ScHf3Al8 in P3m1, neutral Al vacancy (site 2 of 4), 36-atom cell by PBEsol → DOS within ~0.4 eV of E$_{F}$ 0.537 states/eV per atom
B$_{2}$RuTi$_{2}$ in #127, neutral Ru-on-Ti antisite defect (RuTi), supercell of 30 atoms by MS0 → DOS within ~0.4 eV of E$_{F}$ 0.358 states/eV per atom
Hf3Co2Ga4 in P3, neutral Ga-on-Hf antisite, 27-atom cell by r²SCAN+SOC → DOS within ~0.4 eV of E$_{F}$ 0.484 states/eV per atom
1T-Se$_{2}$Ti in #164 by vdW-DF3-opt1 → DOS within ~0.4 eV of E$_{F}$ 0.354 states/eV per atom
BCo$_{6}$Zr$_{2}$ in #225 by HSE06 → DOS within ~0.4 eV of E$_{F}$ 0.268 states/eV per atom, spin polarization near the Fermi level -27.55 %, maximum local spin moment 1.398 Bohr magnetons
β-B$_{2}$Mo in #166, B-site N (NB) (site 2 of 2), sublattice concentration 1/16 by OFR2 → DOS within ~0.4 eV of E$_{F}$ 0.354 states/eV per atom
Hf$_{2}$Sb$_{3}$Sc$_{3}$ in #193, Sb-site Bi (BiSb), sublattice concentration 1/12 by r2SCAN → DOS within ~0.4 eV of E$_{F}$ 0.595 states/eV per atom
orthorhombic Cu$_{2}$GeSe$_{3}$ in #44, Ge-site Li (LiGe), sublattice concentration 1/5 by r²SCAN+SOC → DOS within ~0.4 eV of E$_{F}$ 0.372 states/eV per atom
EuPt$_{2}$Si$_{2}$ in #69 by HISS → DOS within ~0.4 eV of E$_{F}$ 0.357 states/eV per atom, maximum local spin moment 6.928 Bohr magnetons
Al$_{4}$TaTi in #119 by r2SCAN → DOS within ~0.4 eV of E$_{F}$ 0.457 states/eV per atom
Mg2Ir2Si in P4/mbm, neutral Mg vacancy, 40-atom cell by HISS → DOS within ~0.4 eV of E$_{F}$ 0.238 states/eV per atom
Ge$_{3}$Pt$_{4}$SiY$_{2}$ in #115, neutral native Ge interstitial (Ge$_\text{i}$), supercell of 30 atoms by r2SCAN → DOS within ~0.4 eV of E$_{F}$ 0.335 states/eV per atom
NiSiSr in #129 by PBEsol → DOS within ~0.4 eV of E$_{F}$ 0.673 states/eV per atom
YNi2Al2 in I4/mmm, neutral Al interstitial, 30-atom cell by HSE06 → DOS within ~0.4 eV of E$_{F}$ 0.499 states/eV per atom
Ge$_{3}$SiSr$_{4}$ in #25, Ge-site Pb (PbGe) (site 3 of 3), sublattice concentration 1/12 by SG4 → DOS within ~0.4 eV of E$_{F}$ 0.433 states/eV per atom
MoO$_{5}$V in #85 by OFR2 → DOS within ~0.4 eV of E$_{F}$ 0.152 states/eV per atom, spin polarization near the Fermi level 29.17 %, maximum local spin moment 0.751 Bohr magnetons [measured: ordered moment = 0.41 μB (for V, 2 K, neutron powder diffraction)]
N$_{8}$ScZr$_{6}$ in #225, neutral N-site vacancy (VN) (5-fold site), supercell of 30 atoms by PBEsol → DOS within ~0.4 eV of E$_{F}$ 0.220 states/eV per atom
Hf4SnGe in P4/mcc by r2SCAN → DOS within ~0.4 eV of E$_{F}$ 0.426 states/eV per atom
HfSi$_{4}$Ti in #51, neutral interstitial H atom (H$_\text{i}$), supercell of 48 atoms by OFR2 → DOS within ~0.4 eV of E$_{F}$ 0.302 states/eV per atom
Ga$_{3}$La$_{2}$Pt$_{4}$Zn in #115, neutral Pt-on-Ga antisite defect (PtGa) (5-fold site), supercell of 30 atoms by HISS → DOS within ~0.4 eV of E$_{F}$ 0.474 states/eV per atom
CdSTe$_{2}$Zn$_{2}$ in #21 by PBEsol → DOS within ~0.4 eV of E$_{F}$ 0.045 states/eV per atom
AlC$_{3}$Zr$_{4}$ in #194 by HSE06 → DOS within ~0.4 eV of E$_{F}$ 0.197 states/eV per atom
MoNbNi$_{14}$ in #123 by PBEsol → DOS within ~0.4 eV of E$_{F}$ 1.387 states/eV per atom, spin polarization near the Fermi level -20.12 %, maximum local spin moment 0.430 Bohr magnetons
In$_{2}$Pd$_{5}$Sc in #139, neutral In-on-Sc antisite defect (InSc), supercell of 32 atoms by r2SCAN → DOS within ~0.4 eV of E$_{F}$ 0.319 states/eV per atom
Ir$_{5}$Ru$_{7}$ in #156 by HSE06 → DOS within ~0.4 eV of E$_{F}$ 0.653 states/eV per atom
PtSeTe in #164 by r²SCAN+D3(BJ) → DOS within ~0.4 eV of E$_{F}$ 0.329 states/eV per atom
Au$_{5}$Ta in #38, neutral Au-site vacancy (VAu) (site 2 of 5), supercell of 36 atoms by r²SCAN+rVV10 → DOS within ~0.4 eV of E$_{F}$ 0.486 states/eV per atom
W2MoAl3N6 in P3m1, neutral N vacancy (site 2 of 6), 48-atom cell by PBEsol → DOS within ~0.4 eV of E$_{F}$ 0.369 states/eV per atom, maximum local spin moment 0.000 Bohr magnetons
C$_{3}$TaTi$_{2}$ in #164, C-site N (NC) (next to 3 Ta and 3 Ti), sublattice concentration 1/12 by r2SCAN → DOS within ~0.4 eV of E$_{F}$ 0.254 states/eV per atom
Al$_{10}$CoCuW$_{4}$ in #123 by PBEsol → DOS within ~0.4 eV of E$_{F}$ 0.352 states/eV per atom, spin polarization near the Fermi level -36.78 %, maximum local spin moment 1.228 Bohr magnetons
AuNb$_{2}$V in #123, Nb-site Ta (Ta$_\text{Nb}$), x_Ta = 12.5% by PBEsol → DOS within ~0.4 eV of E$_{F}$ 0.937 states/eV per atom
As$_{2}$La$_{4}$SbTe in #10 by HSE06 → DOS within ~0.4 eV of E$_{F}$ 0.260 states/eV per atom